DFT results

[MACE-MPA-0 (machine-learned potential)] Cr3Si-type Mo₃Sn: incompressibility = 269 GPa
[PET-OMat-S (machine-learned potential)] GdAg2In (space group P4/mmm), P4/mmm order with 67% unlike pairs: formation energy = -0.23 eV/atom
[r²SCAN] rhombohedral B₅P₂AsSb₂ (space group R3m, no. 160): formation energy = 0.05 eV/atom
[PBEsol] Y6Ru4ZnCd (space group P4/mmm), at 3 GPa: volume = 19.8 A^3/atom
[r²SCAN] monoclinic BaAl₄Se₇ (space group C2/c, no. 15): volume = 29.1 A^3/atom; vs lab value: BaAl4Se7 (Pc): volume 25.32 Å³/atom (93 K, diffraction)
[MEAM (force field)] NiCu (space group P3m1), at 2 GPa: volume = 11.2 A^3/atom
[r²SCAN+D3(BJ)] trigonal TiSn₂S₄Se₂ (space group P-3m1, no. 164): calculated electronic band gap = 0.59 eV
[MACE-MPA-0 (machine-learned potential)] rhombohedral LuBiC₃N₆ (space group R3, no. 146): GH = 19.81 GPa, isotropic Young's modulus in the Voigt–Reuss–Hill (VRH) scheme = 54.85 GPa, c11 = 85.22 GPa, c12 = 61.48 GPa, c13 = 69.01 GPa, c33 = 196.7 GPa
[PBEsol] rhombohedral TiRhCoGe (space group R3m, no. 160), +1.6% biaxial strain in the (0001) plane: largest single-site spin moment (m_max) = 1.179 Bohr magnetons, energy relative to the unstrained structure = 7.018 meV atom⁻¹, avg. in-plane stress (+ = tension) = 5.449 GPa
[LDA] tetragonal V₂Co (space group I4/mcm, no. 140): DOS within ~0.2 eV of EF = 1.143 states/eV per atom
[LDA] orthorhombic Co₂Ir₃Al₄ (space group Pmmm, no. 47), spins up-up-down: largest single-site spin moment (m_max) = 1.585 Bohr magnetons
[LDA] orthorhombic Sc₃YGaN₅ (space group Imm2, no. 44) (remark: doubtful: it includes the strain energy of another functional's geometry): formation energy = -2.04 eV/atom